BLYP predicts that defect chalcopyrite zinc gallium selenide (No. 82) has a theoretical smallest direct band-gap energy E$_{g}$,dir of 1.13 eV. Experiment gives ZnGa2Se4 (I-4) a band gap of 2.2 eV (defect chalcopyrite, 298 K, approximate).

PBE0 predicts that thenardite-type cadmium orthosilicate has a theoretical smallest direct band-gap energy E$_{g}$,dir of 4.05 eV.

CAM-B3LYP predicts that delta-erbium(III) sulfide (No. 11) (r2SCAN-optimized structure) (remark: 4f levels left out) has a theoretical smallest direct band-gap energy E$_{g}$,dir of 5.10 eV. In the lab, it shows a band gap of 2.58 eV (monoclinic, single crystal).

DD-RSH-CAM gives CdSb (Pbca) (on the r2SCAN+rVV10 structure) a theoretical smallest direct band-gap energy E$_{g}$,dir of 0.76 eV.

SCAN predicts that monoclinic Hg$_{2}$SO$_{4}$ (mercurous sulfate) (No. 13) has a theoretical smallest direct band-gap energy E$_{g}$,dir of 3.23 eV.

RPBE predicts that monoclinic BiO$_{12}$P$_{3}$Pb$_{3}$ (No. 9) has a theoretical smallest direct band-gap energy E$_{g}$,dir of 3.73 eV.

B3LYP gives rutile FeF2 (P42/mnm) a theoretical smallest direct band-gap energy E$_{g}$,dir of 4.06 eV.

evGW0 predicts that monoclinic B$_{3}$Cd$_{4}$O$_{10}$Y (No. 8) (r2SCAN-optimized structure) has a theoretical smallest direct band-gap energy E$_{g}$,dir of 4.75 eV.

AM05 gives Cu2ZnSiS4 (Pmn21) a theoretical smallest direct band-gap energy E$_{g}$,dir of 1.42 eV. Measurements on it find a smallest direct gap of 3.32 eV (wurtz-stannite, 300 K).

HSE06 gives tetragonal thallium monoselenide a theoretical smallest direct band-gap energy E$_{g}$,dir of 1.31 eV. When it is measured, the smallest direct gap is 1.05 eV (along c, polarised optical measurement).

HSE06, corrected for spin-orbit coupling predicts that rhombohedral potassium iodate has a theoretical smallest direct band-gap energy E$_{g}$,dir of 3.72 eV. In experiments on KIO3 (P1), the optical gap is 4.02 eV (single crystal, 298 K, optical absorption edge).

PBE0 predicts that orthorhombic Nd$_{2}$Te$_{3}$ (neodymium(III) telluride) (No. 62) (geometry from r2SCAN plus rVV10 nonlocal correlation) (remark: 4f levels left out) has a theoretical smallest direct band-gap energy E$_{g}$,dir of 0.97 eV. Experiment gives Nd2Te3 (Th3P4 type, I-43d) a band gap of 0.6 eV.

LAK predicts that trigonal Pd$_{3}$P$_{2}$S$_{8}$ (palladium thiophosphate) (No. 164) (geometry from r2SCAN plus rVV10 nonlocal correlation) has a theoretical smallest direct band-gap energy E$_{g}$,dir of 1.97 eV.

revTPSS gives monoclinic BiO$_{12}$Pb$_{3}$V$_{3}$ (No. 9) a theoretical smallest direct band-gap energy E$_{g}$,dir of 2.75 eV.

PBE0 gives calcite-type gallium borate a theoretical smallest direct band-gap energy E$_{g}$,dir of 7.01 eV.

HSE06 with spin-orbit coupling gives Tl2Te3 (Cc) (on the r2SCAN+rVV10 structure) a theoretical smallest direct band-gap energy E$_{g}$,dir of 0.99 eV. In the lab, Tl2Te3 (C2/c) shows a band gap of 0.7 eV (single crystal, conductivity and Hall effect).

r2SCANh gives Cu2MgSiS4 (Pmn21) (on the r2SCAN structure) a theoretical smallest direct band-gap energy E$_{g}$,dir of 2.95 eV. In the lab, Cu2MgSiS4 (Pmn21) shows a band gap of 3.2 eV (powder, UV/Vis/NIR diffuse reflectance).

QSGW with the vertex predicts that orthorhombic Na$_{2}$S$_{6}$Sn$_{2}$Zn (No. 43) (geometry from r2SCAN plus rVV10 nonlocal correlation) has a theoretical smallest direct band-gap energy E$_{g}$,dir of 3.72 eV. Measurements on it find a band gap of 2.71 eV (orthorhombic).

r2SCAN0 predicts that orthorhombic Cs$_{3}$Cu$_{2}$I$_{5}$ (No. 62) (geometry from r2SCAN plus rVV10 nonlocal correlation) has a theoretical smallest direct band-gap energy E$_{g}$,dir of 4.87 eV. When Cs3Cu2I5 (Pnma) is measured, the band gap is 3.8 eV (single crystal).

G0W0@HSE06 gives monoclinic HI$_{3}$O$_{9}$Sr (No. 14) (r2SCAN-optimized structure) a theoretical smallest direct band-gap energy E$_{g}$,dir of 5.76 eV.

r2SCAN+D4 gives β-magnesium molybdate a theoretical smallest direct band-gap energy E$_{g}$,dir of 4.14 eV. In experiments on it, the optical gap is 4.97 eV (the energy at which the edge's Urbach tails converge, from 100 to 500 K, by optical absorption, on a single crystal).

r2SCAN0 predicts that orthorhombic Ag$_{2}$O$_{2}$Pd (No. 71) (r2SCAN-optimized structure) has a theoretical smallest direct band-gap energy E$_{g}$,dir of 3.25 eV.

DD-RSH-CAM with spin-orbit coupling gives orthorhombic silver chromate (r2SCAN-optimized structure) a theoretical smallest direct band-gap energy E$_{g}$,dir of 3.41 eV.

optB86b-vdW predicts that orthorhombic strontium hafnate (No. 62) has a theoretical smallest direct band-gap energy E$_{g}$,dir of 4.23 eV. Experimentally, SrHfO3 (Pnma) has a band gap of 6.1 eV (film, spectroscopic ellipsometry).